DFT results

crystal  space group  system  functional  remark  result  experiment
rhombohedral ordered MoS$_{1.5}$Se$_{0.5}$  R3m, No. 160  -  HSE06+D3(BJ)  -  calculated widest gap near the Fermi level 0.598 eV; calculated gap between filled and empty levels 0.598 eV  MoS1.5Se0.5 (alloy, P63/mmc): optical gap = 1.79 eV (1 layer, photoluminescence)
MgLa2GeO6  R-3  Re substituting for Ge, 1 in 4  HSE06  -  calculated widest gap near the Fermi level 3.014 eV; calculated gap between filled and empty levels 3.014 eV; net spin moment of the cell 3 μB  -
hexagonal TlBr$_{2}$I  P6$_{3}$/mmc, No. 194  -  HSE12s  -  calculated widest gap near the Fermi level 2.579 eV; calculated gap between filled and empty levels 2.579 eV  -
chalcopyrite silver thiogallate  -  In substitutional on Ga, dopant: In, 10%  CAM-B3LYP  -  calculated widest gap near the Fermi level 4.842 eV; calculated gap between filled and empty levels 4.842 eV  undoped AgGaS2 (I-42d): band gap = 2.6 eV
monoclinic Zn$_{7}$MgSSe$_{7}$  Cm, No. 8  neutral Se vacancy (site 5 of 5), 32-site supercell  PBEsol  -  calculated widest gap near the Fermi level 1.722 eV; calculated gap between filled and empty levels 1.722 eV  -
tetragonal Cu$_{2}$SrO$_{2}$  I4$_{1}$/amd, No. 141  P substitutional on O, 1 of 20 replaced  HSE06  -  calculated widest gap near the Fermi level 1.480 eV; calculated gap between filled and empty levels 1.107 eV; net spin moment of the cell 1 μB; largest spin moment on one atom 0.222 μB  Cu2SrO2 (I41/amd): optical gap = 3.34 eV (at an unstated temperature, by spectroscopic ellipsometry, on a polycrystal)
monoclinic MnMoF$_{5}$  C2/c, No. 15  -  PBE0  -  calculated widest gap near the Fermi level 4.233 eV; calculated gap between filled and empty levels 4.233 eV; largest spin moment on one atom 4.637 μB  -
AlBNP  Pmc21  neutral B-on-Al antisite, 64-atom cell  r²SCAN  -  calculated widest gap near the Fermi level 1.173 eV; calculated gap between filled and empty levels 1.173 eV  -
chalcopyrite silver indium selenide  I$\bar{4}$2d, No. 122  S substitutional on Se, 1 of 20 replaced  HSE06  -  calculated widest gap near the Fermi level 1.078 eV; calculated gap between filled and empty levels 1.078 eV  undoped AgInSe2 (I-42d): band gap = 1.18 eV
monoclinic lanthanum(III) tungstate  C2/c, No. 15  Sc substitutional on La, 1 of 4 replaced  r²SCAN  -  calculated widest gap near the Fermi level 4.144 eV; calculated gap between filled and empty levels 4.144 eV  -
rhombohedral TlFrCl$_{3}$  R$\bar{3}$, No. 148  In substitutional on Tl (site 1 of 2), 1 of 6 replaced  DSH  -  calculated widest gap near the Fermi level 2.710 eV; calculated gap between filled and empty levels 2.710 eV  -
triclinic Cr$_{3}$KO$_{8}$  P$\bar{1}$, No. 2  neutral native O interstitial, 36-site supercell  HISS  -  calculated widest gap near the Fermi level 3.430 eV; calculated gap between filled and empty levels 3.430 eV; net spin moment of the cell 9 μB; largest spin moment on one atom 2.552 μB  -
K2PtCl6-type rubidium hafnium chloride  -  Sc substitutional on Hf, 1 of 4 replaced  DD-PBE0  -  calculated widest gap near the Fermi level 5.244 eV; largest spin moment on one atom 0.120 μB  -
rhombohedral In$_{2}$MgGeO$_{6}$  R3, No. 146  -  HISS  -  calculated widest gap near the Fermi level 4.877 eV; calculated gap between filled and empty levels 4.877 eV  -
triclinic HgCd$_{5}$MgTe$_{7}$  P1, No. 1  -  evGW0@r²SCAN  -  calculated widest gap near the Fermi level 1.453 eV; calculated gap between filled and empty levels 1.453 eV  -
orthorhombic Al$_{2}$Ga$_{5}$N$_{7}$  Imm2, No. 44  As substitutional on N (site 4 of 4), dopant: As, 2.86%  HSE06  -  calculated widest gap near the Fermi level 2.783 eV; calculated gap between filled and empty levels 2.783 eV  -
monoclinic LaLiC$_{2}$O$_{6}$  C2/c, No. 15  S substitutional on O (site 3 of 3), 1 of 24 replaced  M06-SX  -  calculated widest gap near the Fermi level 5.961 eV; calculated gap between filled and empty levels 5.961 eV  -
rhombohedral GaRuF$_{6}$  R$\bar{3}$, No. 148  neutral Ru vacancy, 32-site supercell  HSE06  -  calculated widest gap near the Fermi level 2.492 eV; calculated gap between filled and empty levels 2.492 eV; net spin moment of the cell 6 μB; largest spin moment on one atom 1.340 μB  -
orthorhombic ScY$_{3}$O$_{6}$  Cmc2$_{1}$, No. 36  Al substitutional on Sc, 1 of 4 replaced  r²SCAN  -  calculated widest gap near the Fermi level 4.663 eV; calculated gap between filled and empty levels 4.663 eV  -
La2LuScO6  P-6m2  Zr substituting for Lu, 1 in 4  r²SCAN+D3(BJ)-ATM  -  calculated widest gap near the Fermi level 3.752 eV; calculated gap between filled and empty levels 0.000 eV  -
orthorhombic AgKCsSb  Ama2, No. 40  neutral Ag antisite on the K site, 32-site supercell  DD-r²SCANH  -  calculated widest gap near the Fermi level 2.035 eV; calculated gap between filled and empty levels 2.035 eV  -
Pb2Sn4Se5Te  P3m1  neutral Pb interstitial, 36-atom cell  r²SCAN-L  doubtful: a label or description may not fit the structure that was computed  calculated widest gap near the Fermi level 0.219 eV; calculated gap between filled and empty levels 0.000 eV  -
Al7P5As2  R3m  neutral As vacancy (site 2 of 2), 56-atom cell  AM05  doubtful: the moment doesn't fit the electron count, so bands are partly filled on this k-mesh  calculated widest gap near the Fermi level 0.475 eV; calculated gap between filled and empty levels 0.000 eV  -
Ag2CdSiSe2Te2  C2  Zn substituting for Ag, 12.5% Zn  HSE06  -  calculated widest gap near the Fermi level 1.031 eV; calculated gap between filled and empty levels 0.000 eV  -